PBEsol+SOC run on Tl2VF6 (Fm-3m), -0.8% uniaxial strain along [111] finished: calculated band gap = 0.00 eV
r²SCAN+rVV10 run on GeS2O8 (C2/m) finished: electron effective mass = 0.82 electron masses
AM05 run on Ca3IrC4 (C2/m) finished: volume = 15.8 Å³ per atom
PBEsol run on MoCu (Pmma) finished: volume = 13.4 Å³ per atom
r2SCAN run on Hf3C (Immm), on the lattice of Ti3C (remark: without LO-TO splitting) finished: highest zone-center phonon = 809 cm⁻¹
PBEsol run on BaCuAs (P-6m2) (remark: without LO-TO splitting) finished: highest zone-center phonon = 191 cm⁻¹
r2SCAN run on Rb2InBiIBr5 (P1), on the lattice of K2InBiIBr5 finished: lowest optical phonon at the zone centre (negative if imaginary) = 26.89 cm⁻¹, mean electronic relative permittivity = 4.970, long-wavelength refractive index (mean over directions) = 2.229
PBEsol run on NbRuAl2 (P4/mmm) finished: elastic constant C13 = 130.1 GPa, elastic constant C33 = 245.8 GPa, elastic constant C44 = 122.2 GPa, Drude plasma energy (mean over directions) = 5.467 eV, Drude plasma energy (in the basal plane) = 5.483 eV, Drude plasma energy (along c) = 5.436 eV
r2SCAN run on LaBi2O4Br (P4/mmm), on the lattice of YBi2O4Br finished: mean distance to the nearest neighbour = 2.401 Å, mean distance from the La site to its 8 nearest neighbours = 2.469 Å
LDA run on In2Ga3AsBi4 (R3m) finished: volume = 31.1 Å³ per atom
TM run on MgHgO2 (R-3m) (remark: doubtful) finished: electron effective mass = 0.45 electron masses
LDA run on Ti2GeC (R3m) finished: volume = 12.7 Å³ per atom
TM run on Cd2HgMnS4 (R3m) (remark: not the ground state; doubtful: it includes the strain energy of another functional's geometry) finished: formation energy = -0.46 eV per atom
r2SCAN run on CsNdS2 (P63/mmc), +1.5% biaxial strain in the (0001) plane finished: largest spin moment on one atom = 3.019 μB, energy relative to the unstrained cell = 3.594 meV/atom, mean in-plane stress, positive in tension = 1.210 GPa
LDA run on metallic lead (Pb) (Fm-3m) finished: volume = 29.0 Å³ per atom; vs lab value: volume = 30.32 Å³/atom (diffraction)
HSE06 run on NaAlSe2 (C2) finished: calculated band gap = 3.67 eV